Simulation summary

Task: estimate the optB88-vdW result for a neutral vacant Cd site (Va_Cd) in ordered Zn0.5Cd0.5Te (I-42d, No. 122) (cell size N_atoms = 32).
Answer: calculated largest spacing between adjacent energy levels near the Fermi level 1.046 eV and calculated energy gap between occupied and unoccupied states 0.000 eV

Task: estimate the HSE result for AlPO4 (I-4) (under -1.5% of biaxial strain in the (001) plane).
Answer: calculated largest spacing between adjacent energy levels near the Fermi level 7.637 eV and calculated energy gap between occupied and unoccupied states 7.637 eV
In the lab, unstrained AlPO4 (phase not stated) shows an optical gap of 8.1 eV.

Task: estimate the HSE06@PBE result for a neutral S interstitial in PbCdSSe (R3m) (28-atom cell).
Answer: calculated largest spacing between adjacent energy levels near the Fermi level 1.240 eV and calculated energy gap between occupied and unoccupied states 1.240 eV

Task: estimate the RPBE result for Si replacing Ga (Si_Ga) in zinc-blende GaN (sublattice concentration 1/16).
Answer: calculated largest spacing between adjacent energy levels near the Fermi level 1.718 eV and calculated energy gap between occupied and unoccupied states 0.000 eV
Experiment gives undoped GaN (zincblende, F-43m) a band gap of 3.23 eV (direct, modulated photoreflectance).

Q: What does HSE06@PBE give for Sb substituting for Ge (site 1 of 2) in GeSe2 (Fdd2) (1 in 12)?
A: The calculated largest spacing between adjacent energy levels near the Fermi level is 0.683 eV, the calculated energy gap between occupied and unoccupied states is 0.592 eV, the total magnetic moment per cell is 1 μ_B and the largest local spin magnetic moment μ_spin is 0.134 μ_B.
When undoped GeSe2 (amorphous, glass) is measured, the optical gap is 2.24 eV (approximate).

Task: estimate the PBE+D3(BJ) result for Sb2SeTe2 (P1, No. 1).
Answer: calculated largest spacing between adjacent energy levels near the Fermi level 0.292 eV and calculated energy gap between occupied and unoccupied states 0.292 eV
Measurements on Sb2SeTe2 (alloy, R-3m) find a band gap of 0.38 eV (4.2 K, infrared transmission).

Task: estimate the GGA-PBE result for CoZnSiO4 (Imma, No. 74).
Answer: calculated largest spacing between adjacent energy levels near the Fermi level 1.020 eV and calculated energy gap between occupied and unoccupied states 1.020 eV

Q: What does DFT-LDA give for a neutral S vacancy (site 1 of 4) in 8H-ZnS (P63mc) (48-atom cell)?
A: The calculated largest spacing between adjacent energy levels near the Fermi level is 1.893 eV and the calculated energy gap between occupied and unoccupied states is 1.893 eV.
In the lab, undoped ZnS (8H, P63mc) shows a band gap of 3.83 eV.

Q: What does SCAN give for KNaLi6Pb2O8 (P1, No. 1)?
A: The calculated largest spacing between adjacent energy levels near the Fermi level is 2.064 eV and the calculated energy gap between occupied and unoccupied states is 1.931 eV.

Task: estimate the r2SCAN+D3(BJ)-ATM result for Sr2MgWO6 (I4/m).
Answer: calculated largest spacing between adjacent energy levels near the Fermi level 3.473 eV and calculated energy gap between occupied and unoccupied states 3.473 eV
When it is measured, the band gap is 3.6 eV (powder, diffuse reflectance).

Q: What does HSE06@PBE give for a neutral vacant Hf site (Va_Hf) in tetragonal HfO2 (cell size N_atoms = 24)?
A: The calculated largest spacing between adjacent energy levels near the Fermi level is 3.246 eV, the calculated energy gap between occupied and unoccupied states is 1.869 eV, the total magnetic moment per cell is 4 μ_B and the largest local spin magnetic moment μ_spin is 0.434 μ_B.
Measurements on undoped HfO2 (amorphous) find a band gap of 5.7 eV (electron energy loss spectroscopy).

Q: What does GGA-PBEsol give for a neutral O interstitial (O_i) in Ba2ZrTiO6 (Pmm2, No. 25) (cell size N_atoms = 40)?
A: The calculated largest spacing between adjacent energy levels near the Fermi level is 2.410 eV and the calculated energy gap between occupied and unoccupied states is 2.410 eV.
When undoped Ba2ZrTiO6 (alloy, Pm-3m) is measured, the band gap is 3.3 eV (diffuse reflectance).

Task: estimate the GGA-PBEsol result for a neutral H vacancy in NaH (Fm-3m) (32-atom cell).
Answer: calculated largest spacing between adjacent energy levels near the Fermi level 1.961 eV and calculated energy gap between occupied and unoccupied states 0.303 eV

Q: What does r²SCAN give for C replacing N (C_N) (site 1 of 2) in Ti2N2O (Cc, No. 9) (25% C substitution)?
A: The calculated largest spacing between adjacent energy levels near the Fermi level is 0.459 eV and the calculated energy gap between occupied and unoccupied states is 0.459 eV.

Q: What does HSE give for a neutral vacant Al site (Va_Al) (site 2 of 2) in MnZnAl4Te8 (P1, No. 1) (cell size N_atoms = 28)?
A: The calculated largest spacing between adjacent energy levels near the Fermi level is 1.026 eV, the calculated energy gap between occupied and unoccupied states is 0.131 eV, the total magnetic moment per cell is 7 μ_B and the largest local spin magnetic moment μ_spin is 4.269 μ_B.

Q: What does r²SCAN give for Ti replacing Y (Ti_Y) in YNbO4 (P2/c, No. 13) (sublattice concentration 1/4)?
A: The calculated largest spacing between adjacent energy levels near the Fermi level is 2.899 eV and the calculated energy gap between occupied and unoccupied states is 0.683 eV.
In the lab, undoped YNbO4 (C2/c) shows a band gap of 4.1 eV.

Task: estimate the HSE06+D3(BJ) result for a neutral vacant I site (Va_I) in Cs3BrI2 (Cmmm, No. 65) (cell size N_atoms = 24).
Answer: calculated largest spacing between adjacent energy levels near the Fermi level 3.732 eV, calculated energy gap between occupied and unoccupied states 0.452 eV, total magnetic moment per cell 1 μ_B and largest local spin magnetic moment μ_spin 0.010 μ_B

Task: estimate the r²SCAN result for P replacing S (P_S) (site 3 of 3) in ordered CdS0.75Se0.25 (R3m, No. 160) (sublattice concentration 1/12) (remark: doubtful: the moment doesn't fit the electron count, so bands are partly filled on this k-mesh).
Answer: calculated largest spacing between adjacent energy levels near the Fermi level 0.955 eV and calculated energy gap between occupied and unoccupied states 0.000 eV

Q: What does PBE+D3(BJ) give for B2PN (P-4m2)?
A: The calculated largest spacing between adjacent energy levels near the Fermi level is 0.566 eV and the calculated energy gap between occupied and unoccupied states is 0.566 eV.

Q: What does r²SCAN give for In5Ga2AlSb8 (Amm2, No. 38)?
A: The calculated largest spacing between adjacent energy levels near the Fermi level is 0.226 eV and the calculated energy gap between occupied and unoccupied states is 0.226 eV.

Q: What does TPSS give for a neutral S vacancy in rock-salt CaS (Fm-3m) (32-atom cell)?
A: The calculated largest spacing between adjacent energy levels near the Fermi level is 2.241 eV and the calculated energy gap between occupied and unoccupied states is 0.198 eV.
In the lab, undoped CaS (Fm-3m) shows a band gap of 4.43 eV.

Task: estimate the PBE0@PBE result for a neutral Se vacancy (next to 3 Mg and 1 Zn) in MgZnSe2 (P3m1) (36-atom cell).
Answer: calculated largest spacing between adjacent energy levels near the Fermi level 3.420 eV and calculated energy gap between occupied and unoccupied states 3.420 eV

Task: estimate the GGA-PBEsol result for B replacing C (B_C) (site 4 of 4) in ordered Ge0.25Si0.75C (P3m1, No. 156) (sublattice concentration 1/16).
Answer: calculated largest spacing between adjacent energy levels near the Fermi level 1.661 eV and calculated energy gap between occupied and unoccupied states 0.000 eV

Task: estimate the r²SCAN result for Ge replacing Si (Ge_Si) (site 2 of 2) in kyanite (Al2SiO5) (sublattice concentration 1/4).
Answer: calculated largest spacing between adjacent energy levels near the Fermi level 5.858 eV and calculated energy gap between occupied and unoccupied states 5.858 eV
When undoped Al2SiO5 (kyanite, P-1) is measured, the band gap is 9.4 eV (300 K, normal-incidence specular reflectance).

Task: estimate the HSE result for a neutral vacant Pb site (Va_Pb) (next to 5 S and 1 Se) in ordered PbS0.8Se0.2 (C2/m, No. 12) (cell size N_atoms = 30).
Answer: calculated largest spacing between adjacent energy levels near the Fermi level 1.194 eV and calculated energy gap between occupied and unoccupied states 0.000 eV

Task: estimate the PBE0@PBE result for a neutral Te-on-S antisite (Te_S) in Cs2Na2TeS (P4mm, No. 99) (cell size N_atoms = 24).
Answer: calculated largest spacing between adjacent energy levels near the Fermi level 3.570 eV and calculated energy gap between occupied and unoccupied states 3.570 eV

Q: What does PBE+D3(BJ) give for a neutral vacant O site (Va_O) (next to 1 Al and 1 As) in Al2AsPO8 (P222, No. 16) (cell size N_atoms = 24)?
A: The calculated largest spacing between adjacent energy levels near the Fermi level is 3.608 eV and the calculated energy gap between occupied and unoccupied states is 3.608 eV.

Task: estimate the HSE06@PBE result for ordered MoS0.75Te1.25 (P3m1, No. 156).
Answer: calculated largest spacing between adjacent energy levels near the Fermi level 0.648 eV and calculated energy gap between occupied and unoccupied states 0.648 eV

Q: What does DFT-LDA give for C substituting for P (site 2 of 4) in GaAl3P4 (Cc) (6.25% C)?
A: The calculated largest spacing between adjacent energy levels near the Fermi level is 1.271 eV and the calculated energy gap between occupied and unoccupied states is 0.000 eV.

Q: What does GGA-PBEsol give for P replacing Se (P_Se) (next to 2 Mo and 1 W) in a sheet of W2MoS4Se2 (sublattice concentration 1/6) (remark: doubtful: the moment doesn't fit the electron count, so bands are partly filled on this k-mesh)?
A: The calculated largest spacing between adjacent energy levels near the Fermi level is 1.665 eV and the calculated energy gap between occupied and unoccupied states is 0.000 eV.

Task: estimate the WC result for a neutral Ga vacancy (site 1 of 2) in Ga2Al3P4As (Cm) (30-atom cell) (remark: doubtful: the moment doesn't fit the electron count, so bands are partly filled on this k-mesh).
Answer: calculated largest spacing between adjacent energy levels near the Fermi level 1.177 eV and calculated energy gap between occupied and unoccupied states 0.000 eV

Q: What does GGA-PBE give for CsCNS (Pnma, No. 62)?
A: The calculated largest spacing between adjacent energy levels near the Fermi level is 4.286 eV and the calculated energy gap between occupied and unoccupied states is 4.286 eV.